Computed values

According to WC, trigonal YLaO3 in No. 156 (+1.5% isotropic strain within the (10-10) plane) has a calculated smallest valence-to-conduction band gap at the same k-point of 4.348 eV.
At the HSE06@PBE level, monoclinic GaK3Se3 in No. 14 (under biaxial strain of -4.5% in the (010) plane, other dimensions fixed) shows a calculated smallest valence-to-conduction band gap at the same k-point of 3.296 eV.
According to r2SCAN, tetragonal WTiO5 in No. 107 has a calculated smallest valence-to-conduction band gap at the same k-point of 1.049 eV.
According to r2SCAN, rhombohedral NbTaAg2O6 in No. 148 has a calculated smallest valence-to-conduction band gap at the same k-point of 1.823 eV.
According to HSE06@PBE, cubic ZnMg3O4 in No. 221 (under biaxial strain of +2% in the (001) plane, other dimensions fixed) has a calculated smallest valence-to-conduction band gap at the same k-point of 4.481 eV.
At the HSE06 level, tetragonal MoWO6 in No. 99 shows a calculated smallest valence-to-conduction band gap at the same k-point of 1.193 eV.
According to PBEsol, delafossite AgInO2 in R-3m (+0.5% biaxial strain in the (0001) plane) has a calculated smallest valence-to-conduction band gap at the same k-point of 1.025 eV. In experiments on unstrained AgInO2 (3-layer polytype, R-3m), the smallest direct gap is 3.0 eV (powder, diffuse reflectance).
At the r2SCAN level, trigonal AlGa2N3 in No. 156 (+2% isotropic strain within the (11-20) plane) shows a calculated smallest valence-to-conduction band gap at the same k-point of 2.537 eV. Measurements on AlGa2N3 (alloy, P63mc) find a band gap of 4.09 eV (film, photoluminescence peak).
At the HSEsol level, a 2D form of Pb3GeSSe2Te (uniaxial ε = +1.5% along the shortest lattice translation) shows a calculated smallest valence-to-conduction band gap at the same k-point of 1.508 eV.
According to LAK, trigonal ScGe2SbTe5 in No. 156 has a calculated smallest valence-to-conduction band gap at the same k-point of 0.313 eV.
According to PBEsol, calcite-type InBO3 in No. 167 (-3% isotropic strain within the (10-10) plane) has a calculated smallest valence-to-conduction band gap at the same k-point of 3.474 eV.
At the GW (G0W0 from PBE) level, tetragonal AlScLa2O6 in No. 123 shows a calculated smallest valence-to-conduction band gap at the same k-point of 4.118 eV.
According to PBE+D3(BJ), CsNiCl3-type CdCsBr3 (uniaxial [11-20] strain of -1%) has a calculated smallest valence-to-conduction band gap at the same k-point of 2.899 eV. Experimentally, unstrained CdCsBr3 (P63/mmc) has an optical gap of 4.1 eV (experimental value quoted from earlier work).
At the B3LYP level, cubic K2SiF6 in No. 225 (+3% isotropic strain within the (001) plane) shows a calculated smallest valence-to-conduction band gap at the same k-point of 9.349 eV. As measured, unstrained K2SiF6 (Fm-3m) has an optical gap of 9.6 eV (powder, 7.3 K, exciton peak in synchrotron VUV luminescence excitation spectrum).
According to PBE, tetragonal BaKI3 in No. 127 has a calculated smallest valence-to-conduction band gap at the same k-point of 3.291 eV.
According to HSEsol, LaScO3 in P3m1 has a calculated smallest valence-to-conduction band gap at the same k-point of 5.368 eV. When LaScO3 (Pnma) is measured, the band gap is 6.0 eV (onset of optical conductivity).